cesium rubidium silver antimonide CsRbAgSb (space group Ama2), +1.5% equibiaxial strain in (001)
functional: MN12-SX
calculated smallest direct gap: 1.264 eV

hafnium tin telluride HfSnTe₄ (space group I4̄)
functional: DFT-HSE06
calculated smallest direct gap: 1.173 eV

barium lutetium oxide Ba₃Lu₄O₉ (space group R32), +1% equibiaxial strain in (0001)
functional: M06-SX
calculated smallest direct gap: 4.681 eV
expt.: unstrained Ba3Lu4O9 (R3): band gap = 5.64 eV (powder, diffuse reflectance)

potassium scandium niobium oxide KSc₂NbO₆ (space group R3)
functional: DFT-r2SCAN
calculated smallest direct gap: 3.948 eV

copper indium gallium sulfide Cu₂InGaS₄ (space group I4̄), uniaxial strain ∥ [110]: +0.75%
functional: DFT-HSE06
calculated smallest direct gap: 1.697 eV
energy relative to the unstrained cell: 0.303 meV/atom
uniaxial stress, positive in tension: 0.631 GPa

molybdenum nitride MoN₂ (space group P6̄m2), +1.5% equibiaxial strain in (0001)
functional: DFT-HSE06
calculated smallest direct gap: 1.602 eV

cesium rubidium lithium telluride CsRbLi₂Te₂ (space group P4mm)
functional: DFT-HSE06
calculated smallest direct gap: 3.053 eV
hole mass (harmonic mean over directions): 0.742 m_e
shear modulus (Hill average): 9.84 GPa
Young's modulus (Hill average): 24.66 GPa
elastic constant C11: 34.23 GPa
elastic constant C12: 8.75 GPa

HfSiO4 (space group I41/amd), +1% biaxial strain in the (001) plane
functional: DSH
calculated smallest direct gap: 9.006 eV

As₂OS₂ (space group Cmc2₁)
functional: rVV10
calculated smallest direct gap: 1.338 eV

Ba₄SbTe₂I (space group I4/mmm)
functional: DFT (LDA)
calculated smallest direct gap: 0.792 eV

LaLuCo2Si2 (space group Imma), -2.4% uniaxial strain along [100]
functional: DFT-HSE06
remark: doubtful
calculated smallest direct gap: 0.496 eV

SiC (space group P6̄m2), uniaxial strain ∥ [0001]: -2%
functional: DFT-HSE06
calculated smallest direct gap: 2.764 eV
expt.: unstrained SiC (cubic, F-43m): smallest direct gap = 6.0 eV (300 K)

Ca₄PAsO (space group I4mm)
functional: WC
calculated smallest direct gap: 1.409 eV

MgCu₂SiS₄ (space group I4̄2m), +0.75% equibiaxial strain in (001)
functional: ωB97X
calculated smallest direct gap: 7.734 eV
expt.: unstrained MgCu2SiS4 (orthorhombic, Pmn21): band gap = 3.2 eV

BeHg2ZnTe4 (space group R3m)
functional: DFT-HSE06
calculated smallest direct gap: 0.835 eV

β-Si3N4 (space group P63/m), -2% uniaxial strain along [0001]
functional: DD-r2SCANH
calculated smallest direct gap: 7.479 eV
expt.: unstrained Si3N4 (c (cubic), Fd-3m): band gap = 4.8 eV